Computed values

With DFT (r2SCAN), we obtain for alpha-BaZn2As2 [Pnma] an enthalpy of formation of -0.84 eV per atom. Calculations on orthorhombic InVO₄ with vdW-DF-cx yield an enthalpy of formation of -2.12 eV per atom. With vdW-DF2, we obtain for β-GaS [P6₃/mmc, hexagonal] a volume per atom of 24.4 A^3/atom. In experiments on it, the volume is 21.57 Å³/atom (diffraction). Calculations on K₄Ge(P₂S₆)₂ [C2/c, monoclinic] with DFT (PBEsol) yield a volume per atom of 25.6 A^3/atom. As measured, it has a volume of 25.91 Å³/atom (293 K, diffraction). Calculations on bcc V with rVV10 yield a bulk modulus K of 185 GPa. When it is measured, the bulk modulus is 160 GPa (298 K). Calculations on alpha-Bi₂O₂(SeO₃) [Aem2, orthorhombic] with r2SCAN0 yield an enthalpy of formation of -1.13 eV per atom. Experiment gives it a formation enthalpy of -902.5 kJ/mol (298.15 K, determinations scatter widely, none recommended, solution calorimetry). With r2SCANh, we obtain for Sr(N₃)₂ [Fddd, orthorhombic] a unit-cell edge length a of 6.094 Å, a lattice parameter b of 11.568 Å and a c-axis lattice parameter of 11.812 Å. When it is measured, a = 6.12, b = 11.546, c = 11.826 Å (single crystal, single-crystal X-ray diffraction, on the paper's own axes). With BLYP, we obtain for BaCuSeF [P4/nmm, tetragonal] an enthalpy of formation of -2.09 eV per atom. With r2SCAN+D4, we obtain for type-a KCuF₃ (remark: with HSE06's ε∞) a highest Γ-point phonon frequency including LO-TO splitting of 570 1/cm. Calculations on CsYHgSe₃ [Cmcm, orthorhombic] (on the r2SCAN+rVV10 structure) with HISS yield a calculated Eg^dir of 2.72 eV. In the lab, it shows a band gap of 2.54 eV (single crystal, (001) face, single-crystal optical absorption). Calculations on CePO₄ [P2₁/c, monoclinic] with DFT (PBEsol) yield a spin magnetic moment of Ce of 0.93 μB. Calculations on tetragonal BaTiO3 [P4mm] with BEEF-vdW yield an enthalpy of formation of -3.15 eV per atom. Experiment gives BaTiO3 (P4mm) a formation enthalpy of -1660 kJ/mol (298 K, Barin's thermochemical tables). Calculations on delafossite LaCuO₂ with r2SCAN+D4 (remark: without LO-TO splitting) yield an ω_max(Γ) of 656 1/cm. In the lab, LaCuO2 (R-3m) shows a highest zone-centre phonon of 652 cm⁻¹ (3-layer polytype, powder, Raman). Calculations on 1T-TiS₂ with HSE06+D3 yield an enthalpy of formation of -1.47 eV per atom. In experiments on it, the formation enthalpy is -407 kJ/mol (powder, thermochemical tables of Kubaschewski et al.). With vdW-DF-cx, we obtain for hcp Ti a longitudinal velocity of sound of 6.20 km/s, a transverse acoustic velocity of 3.17 km/s and a θD of 412 K. In the lab, it shows a longitudinal speed of sound of 6100 m/s, or 6.1 km/s (298 K), a transverse speed of sound of 3.19 km/s (polycrystal) and a Debye temperature of 420 K (compiled low-temperature limit). Calculations on CsMnBr₃ [P6₃/mmc, hexagonal] with vdW-DF2 yield an enthalpy of formation of -1.36 eV per atom. With r2SCANh, we obtain for LaCu₂ [P6/mmm, hexagonal] a unit-cell edge length a of 4.315 Å and a c-axis lattice parameter of 3.861 Å. When it is measured, a = 4.346, c = 3.807 Å (diffraction). Calculations on beta-NaFeO2-type LiInS₂ (on the r2SCAN structure) with G₀W₀@PBE yield a calculated band gap of 3.63 eV. Experimentally, it has a band gap of 3.56 eV (298 K). With PBE0, we obtain for Eu₂W₃O₁₂ [C2/c, monoclinic] (remark: of the electrons alone, at long wavelengths) a refractive index n of 1.92 and a birefringence Δn of 0.0426. Calculations on zinc-blende BP (on the r2SCAN+D4 structure) with DFT (r2SCAN) yield an optical permittivity ε_opt of 8.74. Measurements on it find an electronic permittivity of 8.6 (zincblende). Calculations on Ba₄B₁₁O₂₀F [Cmc2₁, orthorhombic] with r2SCAN0 yield a volume per atom of 12.0 A^3/atom. Measurements on it find a volume of 12.04 Å³/atom (296 K, diffraction). Calculations on hexagonal LiIO₃ with r2SCAN+D4 yield an enthalpy of formation of -1.04 eV per atom. In experiments on it, the formation enthalpy is -120.31 kcal/mol (298 K). Calculations on BaSn₅ [P6/mmm, hexagonal] with vdW-DF2 yield a longitudinal velocity of sound of 2.60 km/s, a transverse acoustic velocity of 1.21 km/s and a θD of 119 K. In experiments on BaSn5 (P6/mmm), the Debye temperature is 182.5 K (hexagonal, AlB2-derived variant, single crystal, calorimetric, relaxation heat capacity). Calculations on cubic Rb₂TeI₆ with DFT (PBEsol) yield a unit-cell edge length a of 11.513 Å. Calculations on KPb₂Cl₅ [P2₁/c, monoclinic] with DFT (r2SCAN) (remark: it relaxed far from the starting structure) yield a single-crystal elastic constant C44 of 12.7 GPa and a single-crystal elastic constant C66 of 15.2 GPa. With HSE06, corrected for spin-orbit coupling, we obtain for Cs₂ZnSn₃Se₈ [P2₁2₁2₁, orthorhombic] (remark: it relaxed far from the starting structure) a calculated band gap of 2.30 eV. Measurements on Cs2ZnSn3Se8 (P212121) find a band gap of 2.12 eV (orthorhombic). Calculations on lacunar spinel GaV₄Se₈ [F4̄3m, cubic] (on the r2SCAN structure) with HISS yield a calculated band gap of 0.00 eV. When it is measured, the band gap is 0.17 eV (cubic lacunar spinel, single crystal, 300 K, infrared reflectivity). With vdW-DF2, we obtain for Hg₃AsS₄Br [P6₃mc, hexagonal] a calculated Eg^dir of 1.25 eV. With PBE+D3, we obtain for ErBiW₂O₉ [Pnma, orthorhombic] (remark: 4f levels left out) a calculated Eg^dir of 3.10 eV. Calculations on ottemannite Sn2S3 [Pnma] with DFT (PBE) yield a unit-cell edge length a of 9.305 Å, a lattice parameter b of 3.801 Å and a c-axis lattice parameter of 14.456 Å. In the lab, it shows a = 8.878, b = 3.751, c = 14.02 Å (diffraction, on the paper's own axes). With DFT (r2SCAN), we obtain for BaSm₂Ti₄O₁₂ [Pm, monoclinic] (on the r2SCAN+D4 structure) (remark: of the electrons alone, at long wavelengths) a refractive index n of 2.35 and a birefringence Δn of 0.0640. Calculations on NiWO₄ [P2/c, monoclinic] with HSEsol yield a calculated band gap of 3.91 eV. When it is measured, the optical gap is 3.0 eV (from a Tauc plot that assumes an indirect gap, at room temperature, by optical absorption, on a platelet of compacted powder).